DFT results

When trigonal ScGe2SbTe5 (space group P3m1) (-1% isotropic strain within the (0001) plane) is calculated with hybrid DFT (HSE06), the computed bandgap is 0.7 eV. When tetragonal ordered Mg0.5Zn0.5O (space group P-4m2) is calculated with revTPSS (remark: doubtful: it includes the strain energy of another functional's geometry), the formation energy from the elements is -2.0 eV atom⁻¹. We ran HSE06@PBE on rhombohedral ReNa2Cl6 (space group R-3) (remark: not the ground state) and found that its highest spin moment of any atom is 2.216 μB. When orthorhombic VS (space group Cmcm) (fixed VSe cell) is calculated with DFT (r2SCAN), the magnetic moment per atom is 0.0 μB per atom. Experimentally, unstrained Se (P3221) has a smallest direct gap of 1.95 eV (at an unstated temperature). When trigonal Se (space group P3221) (uniaxial [11-20] strain of +3%) is calculated with HSE06@PBE, the computed min. direct gap is 1.168 eV. When trigonal ordered InSe0.75S0.25 (space group P-3m1) (ordered, space group P-3m1, 0% unlike pairs) is calculated with PBE+D3(BJ), the formation energy from the elements is -0.5 eV atom⁻¹. When hexagonal close-packed Ru (at 8 GPa) is calculated with PET-MAD-S 1.6 (machine-learned potential) (remark: without LO-TO splitting), the highest-frequency Γ mode without LO–TO splitting is 250 cm-1. As measured, CuO2 (Fmmm) at ambient pressure has a volume of 18.93 Å³/atom (diffraction). When CuO2 (space group Cmcm) (at 20 GPa) is calculated with rev-vdW-DF2, the volume is 8 Å³ per atom. When orthorhombic Ba2TiSnO6 (space group Pmm2) (uniaxial [001] strain of +1.6%) is calculated with DFT (r2SCAN), the electron effective mass is 0.39 m₀. When tetragonal Si3C (space group P-4m2) ((001) in-plane biaxial strain of +3.6%, no out-of-plane cell relaxation) is calculated with Tersoff (force field) (remark: without LO-TO splitting), the highest-frequency Γ mode without LO–TO splitting is 789 cm-1. When an atomically thin sheet of In3Se2S is calculated with DFT-PBE, the electron effective mass is 0.20 m₀. We ran DFT-PBE on trigonal ScCu2InO4 (space group P-3m1) (uniaxial [1-100] strain of -1%) and found that its a-axis lattice constant is 3.279 angstrom, its unit cell dimension c is 11.61 angstrom, its crystallographic density Dx is 5.355 g/cc, its average distance from each atom to its closest neighbor is 1.925 angstrom, its min. Sc–1NN distance is 2.140 angstrom and its longest Sc–neighbour distance in the first coordination sphere is 2.152 angstrom. When monoclinic ordered MoSi0.5Ge1.5 (space group Pm) (+1% isotropic strain within the (001) plane) is calculated with DFT-PBEsol, the DOS within ~0.4 eV of EF is 0.135 states/eV per atom, the energy relative to the unstrained structure is 3.269 meV atom⁻¹ and the mean in-plane stress σ∥ (positive = tensile) is 3.595 GPa. When hexagonal MgS (space group P63mc) ((0001) in-plane biaxial strain of +3%, no out-of-plane cell relaxation) is calculated with DFT (LDA), the computed min. direct gap is 2.640 eV. We ran DFT-PBE on HfZr2TiN4 (space group Pmm2) and found that its DOS within ~0.2 eV of EF is 0.295 states/eV per atom. In experiments on unstrained LiZnP (half-Heusler, F-43m), the band gap is 2.04 eV. We ran GW (G0W0 from PBE) on half-Heusler LiZnP (+1% isotropic strain within the (001) plane) and found that its computed bandgap is 1.7 eV. We ran DFT-PBEsol on tetragonal MnFePd3Ni3 (space group P4mm) and found that its a-axis lattice constant is 3.725 angstrom, its unit cell dimension c is 7.219 angstrom, its crystallographic density Dx is 10.05 g/cc, its average distance from each atom to its closest neighbor is 2.513 angstrom, its min. Ni–1NN distance is 2.427 angstrom and its longest Ni–neighbour distance in the first coordination sphere is 2.634 angstrom. We ran PBE+D3(BJ) on monoclinic BiSb3SeTe5 (space group Cm) and found that its a-axis lattice constant is 19.94 angstrom, its b-axis lattice constant is 4.258 angstrom, its unit cell dimension c is 7.384 angstrom, its crystallographic density Dx is 6.893 g/cc, its average distance from each atom to its closest neighbor is 2.974 angstrom and its conventional unit cell angle β is 97.08 deg. When a sheet of AsSbSe3 is calculated with RPBE (remark: doubtful), the ionisation energy is 5.3 eV. We ran PET-OMAD-S (machine-learned potential) on NiAs-type PtSb (space group P63/mmc) (+1% biaxial strain in the (11-20) plane) (remark: without LO-TO splitting) and found that its highest-frequency Γ mode without LO–TO splitting is 170 cm-1. We ran DFT-PBE on Ag5CuBi2 (space group Pmm2) and found that its DOS within ~0.2 eV of EF is 0.385 states/eV per atom. When cubic Na2S is calculated with PBE+D4, the computed bandgap is 2.5 eV. When trigonal Li18Ga5Si3 (space group P3m1) is calculated with PET-OMat-S (machine-learned potential), the C44 is 15.55 GPa, the polycrystalline Poisson's ratio ν (Hill average) is 0.236, the longitudinal sound speed in the polycrystalline material is 5.028 km/s, the transverse wave speed cT in a polycrystalline solid is 2.955 km/s and the Debye temperature ΘD from the average sound velocity is 388.8 K. We ran AM05 on tetragonal Co2IrPd2Si5 (space group P4mm) (at 9 GPa) and found that its DOS within ~0.2 eV of EF is 0.553 states/eV per atom. We ran rigid-ion Morse (force field) on tetragonal rutile SnO2 ((001) in-plane biaxial strain of +1.6%, no out-of-plane cell relaxation) and found that its energy relative to the unstrained structure is 8.988 meV atom⁻¹ and its mean in-plane stress σ∥ (positive = tensile) is 7.191 GPa. We ran DFT-PBE on monoclinic ordered Hf0.25Ti0.75O2 (space group Cm) (-1.5% isotropic strain within the (100) plane) and found that its energy relative to the unstrained structure is 4.987 meV atom⁻¹ and its mean in-plane stress σ∥ (positive = tensile) is -3.975 GPa. When an atomically thin sheet of ordered WTe0.5Se1.5 is calculated with DFT-PBEsol (remark: doubtful), the electron effective mass is 0.51 m₀. When cubic MnCo3 (space group Pm-3m) is calculated with DFT-PBEsol, the bulk modulus is 188 GPa. We ran DFT (LDA) on hexagonal LaZn5 (space group P6/mmm) and found that its DOS within ~0.2 eV of EF is 0.407 states/eV per atom. When hexagonal WSe3 (space group P6/mmm) is calculated with HSEsol, the computed bandgap is 0.0 eV. When YTi2Pb2Sb (space group P4mm) (at 2 GPa) is calculated with AM05, the volume is 25 Å³ per atom. We ran MACE-MPA-0 (machine-learned potential) on tetragonal Hf2WC3 (space group I4/mmm) and found that its volume is 12 Å³ per atom.